## SnSi₃ in #160, uniaxially strained by +1.5% along [112̄0]
GFN1-xTB (tight binding) results
remark: without LO-TO splitting
top zone-centre optical mode: 457 cm^-1

## YRuBi in #216
DFT (PBE) results
remark: without LO-TO splitting
top zone-centre optical mode: 146 cm^-1

## TiRh₂CuAl₈ in #65
PET-OMAD-S (machine-learned potential) results
remark: without LO-TO splitting
top zone-centre optical mode: 451 cm^-1

## MgCdTe₂ in #122, uniaxially strained by +3% along [001]
DFT (PBEsol) results
remark: without LO-TO splitting
top zone-centre optical mode: 258 cm^-1

## TaMoSe4 in P-6m2
PBE+D3(BJ) results
remark: without LO-TO splitting
top zone-centre optical mode: 335 cm^-1

## Mg2HfGeO6 in R3
DFT (PBE) results
remark: doubtful; without LO-TO splitting
top zone-centre optical mode: 664 cm^-1

## NiPd in #187
MACE-MPA-0 (machine-learned potential) results
remark: without LO-TO splitting
top zone-centre optical mode: 248 cm^-1

## zirconium orthosilicate (ZrSiO₄) in #216
DFT (PBEsol) results
remark: without LO-TO splitting
top zone-centre optical mode: 1049 cm^-1
experiment: ZrSiO4 (zircon, tetragonal, I41/amd): highest zone-centre phonon = 1008 cm⁻¹ (Raman spectroscopy)

## Mg₃Zn₃Ga₄N₈ in #5
PET-OMat-S (machine-learned potential) results
remark: without LO-TO splitting
top zone-centre optical mode: 633 cm^-1

## CdZnO₂ in #26, (010) plane strained biaxially by +2.25%, remaining dimensions unchanged
DFT (PBEsol) results
remark: without LO-TO splitting
top zone-centre optical mode: 489 cm^-1

## Ag₂ReMoO₆ in #148
MACE-MPA-0 (machine-learned potential) results
remark: without LO-TO splitting
top zone-centre optical mode: 643 cm^-1

## RuCu in Pm-3m
DFT (PBEsol) results
remark: without LO-TO splitting
top zone-centre optical mode: 265 cm^-1